First-principles data

tetragonal NiZr2 (No. 140) by WC -> electronic DOS in a window of about ±0.2 eV centered on the Fermi energy 1.013 states/eV per atom
trigonal Hg2PCl (No. 156), cell parameters taken from Cd2PCl by DFT-HSE06 -> calculated VBM–CBM gap 0.00 eV
trigonal Re2SSe3 (No. 164) by LDA+SOC -> electronic DOS in a window of about ±0.4 eV centered on the Fermi energy 0.660 states/eV per atom
W2MoSi6 (C222), +1.5% biaxial strain in the (100) plane, other dimensions held by DFT-PBE -> calculated VBM–CBM gap 0.00 eV
monoclinic HfSSe (No. 11), uniaxial strain ∥ [001]: +1.6% by PBE+D3(BJ) -> lattice parameter a 5.954 angstrom, unit-cell parameter b 3.650 angstrom, c 6.425 angstrom, density 6.888 g/cm3, average nearest-neighbor distance 2.579 angstrom, minimum distance from Hf to its nearest neighbors 2.531 angstrom
monoclinic Nb3W (No. 10) by PET-OMat-S (machine-learned potential) -> compression modulus 197 GPa
cubic Pd3Lu (No. 221) by PET-MAD-S 1.6 (machine-learned potential) -> cell volume per atom 16.6 Å³/atom; vs observed: volume 16.43 Å³/atom (diffraction)
hexagonal zinc germanium nitride (ZnGeN2) (No. 187) by r²SCAN+D3(BJ) -> electronic DOS in a window of about ±0.2 eV centered on the Fermi energy 0.326 states/eV per atom
wurtzite gallium(III) arsenide (No. 186), -3% (0001) biaxial strain by Tersoff (force field) -> lowest zone-centre optic mode frequency (negative when imaginary) 85.66 1/cm
Cu2PbSnTe4 (I-4) by SevenNet-0 (machine-learned potential) -> G_Hill 6.55 GPa, E_Hill 18.55 GPa, stiffness matrix element C11 43.49 GPa, stiffness matrix element C12 33.65 GPa, stiffness matrix element C13 32.34 GPa, stiffness matrix element C33 42.50 GPa
orthorhombic SnSi2O6 (No. 21), under an applied pressure of 12 GPa by DFT-HSE06 -> calculated VBM–CBM gap 3.92 eV
hexagonal CuLu3S3Te2 (No. 189) by DFT-PBEsol -> orientationally averaged effective hole mass (harmonic average) 0.544 m_e
LaB6 (Pm-3m), on the lattice of YB6 by DFT-PBE -> compression modulus 203 GPa; vs observed: unstrained LaB6 (CaB6 type, Pm-3m): bulk modulus 173 GPa
trigonal SnGeSi (No. 156), uniaxial strain ∥ [11-20]: -1% by PBE+D3(BJ) -> electronic DOS in a window of about ±0.2 eV centered on the Fermi energy 0.039 states/eV per atom, strain energy per atom 0.748 meV/atom, uniaxial tensile stress (negative in compression) -0.923 GPa
orthorhombic Ni4Co2FeMn (No. 25) by DFT-PBEsol -> magnetic moment per atom 1.29 μB/atom
IrRhAl2 (P4/mmm) by DFT (LDA) -> lowest zone-centre optic mode frequency (negative when imaginary) 125.8 1/cm
rhombohedral MoW6Ta (No. 166) by LAK -> electronic DOS in a window of about ±0.2 eV centered on the Fermi energy 0.318 states/eV per atom
trigonal Zn5Pt5CdCa (No. 156) by DFT-PBEsol -> electronic DOS in a window of about ±0.4 eV centered on the Fermi energy 0.418 states/eV per atom
trigonal Ga2AlIn3P3As3 (No. 157), +1% equibiaxial strain in (0001), other strain components zero by DFT-PBE -> average nearest-neighbor distance 2.519 angstrom, minimum distance from P to its nearest neighbors 2.492 angstrom, longest P bond length in the first coordination shell 2.596 angstrom
tetragonal Ti2SrGeO6 (No. 123), under an applied pressure of 2 GPa by MACE-MPA-0 (machine-learned potential) -> cell volume per atom 11.9 Å³/atom
cubic BiTiBaNaO6 (No. 216) by SevenNet-0 (machine-learned potential) -> cell volume per atom 13.9 Å³/atom
cotunnite-type tin(II) chloride (No. 62) by rev-vdW-DF2 -> orientationally averaged effective hole mass (harmonic average) 1.406 m_e
monoclinic K5RbCl6 (No. 12) by DFT-PBEsol -> cell volume per atom 30.9 Å³/atom
orthorhombic Pb4Pd (No. 68), uniaxial strain ∥ [010]: +0.5% by DFT-PBE (remark: doubtful) -> electronic DOS in a window of about ±0.2 eV centered on the Fermi energy 0.479 states/eV per atom